First-principles data

* iron cobalt nickel boride (FeCoNi2B2) (Fmm2, no. 42), +1.2% uniaxial strain along [010]: PBEsol average volume per atom 8.5 A^3/atom
* tantalum ruthenium silicide (TaRuSi) (Ima2, no. 46), +1% biaxial strain in the (001) plane: SevenNet-0 (machine-learned potential) average volume per atom 14.9 A^3/atom
* cobalt nickel oxide (CoNi5O6) (P-3m1, no. 164): PET-OMat-S (machine-learned potential) C44 93.79 GPa
* SnC11 (P-6m2): rev-vdW-DF2 ρ 3.082 g cm⁻³, mean nearest-neighbor separation 1.606 Å, lattice parameter along the a axis 2.782 Å, cell length c 20.16 Å, average distance from the Sn site to its 3 nearest neighbors 1.606 Å
* barium aluminum tantalum oxide (Ba2AlTaO6) (P4/mmm, no. 123): PBE average volume per atom 13.3 A^3/atom
* CuAu-ordered GaAlAs2 (P-4m2): r²SCAN ΔH_f -0.54 eV per atom
* yttrium lutetium aluminum oxide (YLuAl2O6) (P-3m1, no. 164), -3.6% biaxial strain in the (0001) plane, other dimensions held: PBEsol mean nearest-neighbor separation 1.889 Å, minimum first-shell distance around Lu 2.143 Å, d_max from Lu to its first coordination shell 2.143 Å
* lithium silver chloride (LiAgCl2) (R-3m, no. 166), -0.8% uniaxial strain along [1-100]: SevenNet-l3i5 (machine-learned potential) softest optical mode frequency at q = 0 (negative if unstable) 64.37 cm-1
* Ba3SrH6N2Se12 (P-6, no. 174), at 8 GPa: r²SCAN+D3(BJ) average volume per atom 19.4 A^3/atom
* Cs3RbCl4 (Cmmm), Cmmm order with 42% unlike pairs: PBE average volume per atom 36.0 A^3/atom
* BPS4 (I222, no. 23), +3.6% biaxial strain in the (001) plane, other dimensions held: rev-vdW-DF2 calculated bandgap 1.88 eV [experiment: unstrained BPS4 (alloy, Ibam): band gap = 3.3 eV (UV-vis-NIR spectroscopy)]
* intermetallic CoPt (Pm-3m, no. 221): PBE density of electronic states g(E) within roughly 0.2 eV on either side of the Fermi level 1.665 states/eV per atom, spin polarisation near the Fermi level -86.80 %, highest spin moment of any atom 1.970 μB [experiment: CoPt (CuAuI type, P4/mmm): ordered moment = 1.6 μB (for Co, ordered)]
* indium aluminum oxide (InAlO3) (P63/mmc, no. 194): revPBE+D3(BJ) average volume per atom 11.0 A^3/atom
* lithium vanadium selenide (Li2VSe2) (P-4m2, no. 115), spins alternating (100) planes: PBEsol calculated bandgap 0.00 eV
* vanadium boride (V3B4) (Immm, no. 71), +0.8% biaxial strain in the (001) plane: optB88-vdW density of electronic states g(E) within roughly 0.2 eV on either side of the Fermi level 0.438 states/eV per atom, ΔE vs. the undeformed cell 2.089 meV/atom, direction-averaged in-plane stress σ_ip (positive for tension) 4.980 GPa
* CdGe2Br6 (P-3m1, no. 164): rSCAN (remark: doubtful: it includes the strain energy of another functional's geometry) ΔH_f -0.83 eV per atom